First-principles data

## Mg₅Pd₆Zn (space group Immm)
r2SCAN meta-GGA results
atomic volume: 15.3 Å^3/atom

## C₁₉H₆F₆O₆ (space group P2₁)
r2SCAN+rVV10 results
atomic volume: 10.9 Å^3/atom

## As₂PtTe₃Y₆ (space group C2/m)
r2SCAN+rVV10 results
atomic volume: 26.8 Å^3/atom

## clathrate-I Na₄Si₂₃
r2SCAN meta-GGA results
atomic volume: 19.6 Å^3/atom
experimental value: volume = 19.64 Å³/atom (diffraction)

## CrF₃Tl (space group P4/mbm)
r2SCAN+U results
atomic volume: 15.4 Å^3/atom

## La₅O₁₂Re₂ (space group C2/m)
r2SCAN meta-GGA results
atomic volume: 15.2 Å^3/atom

## Fr₂PbTl₂ (space group C2/c)
r2SCAN meta-GGA results
atomic volume: 47.6 Å^3/atom

## C4H14MgN2O10P2 (space group P21)
r2SCAN+rVV10 results
atomic volume: 8.5 Å^3/atom
experimental value: volume = 8.85 Å³/atom (293 K, diffraction)